HSE06@PBE gives 6H-SiC (P63mc) (+2% biaxial strain in the (0001) plane) a calculated smallest direct gap of 4.165 eV. As measured, unstrained SiC (3C, F-43m) has a smallest direct gap of 6.0 eV (298 K).
DFT-LDA gives TmAgGe (P-62m) (-3% biaxial strain in the (0001) plane) a volume of 18.6 Å³/atom.
LAK gives WTiV$_2$O$_8$ (#12) (+4.5% uniaxial strain along [100]) a density of states within about 0.4 eV of the Fermi level of 0.345 states/eV per atom, a spin polarisation near the Fermi level of 89.57 % and a largest spin moment on one atom of 1.633 μB.
rev-vdW-DF2 predicts that PbBr$_2$ (#166) has a volume of 35.6 Å³/atom. Experiment gives PbBr2 (Pnma) a volume of 30.32 Å³/atom (diffraction).
DFT (PBEsol) predicts that PtPdNi$_2$ (#12) (-2% uniaxial strain along [100]) has a volume of 12.7 Å³/atom.
PBEsol+U gives HfSiO$_4$ (#14) a calculated smallest direct gap of 3.018 eV.
WC predicts that a 2D slab of WS$_2$ (-1% biaxial strain in its plane) has a calculated band gap of 1.96 eV.
DFT (PBEsol) predicts that Sc$_2$GeSiO$_7$ (#12) (C2/m order with 100% unlike pairs) has a volume of 12.0 Å³/atom.
DFT-LDA predicts that cubic CsPbF3 (Pm-3m) (-1% biaxial strain in the (001) plane) has an energy relative to the unstrained cell of 2.328 meV/atom and a mean in-plane stress, positive in tension of -1.477 GPa.
DFT-LDA predicts that Sn$_3$S$_4$Se$_2$ (#8) (-0.75% biaxial strain in the (001) plane) has a calculated band gap of 0.69 eV.
LAK predicts that SnVGe2 (P-4m2) has a density of states within about 0.2 eV of the Fermi level of 0.464 states/eV per atom, a mean Fermi velocity of 2.683 10⁵ m/s, a spin polarisation near the Fermi level of 78.97 % and a largest spin moment on one atom of 1.451 μB.
PET-MAD-S 1.6 (machine-learned potential) gives B1 LaSe (remark: without LO-TO splitting) a highest zone-center phonon of 169 cm-1.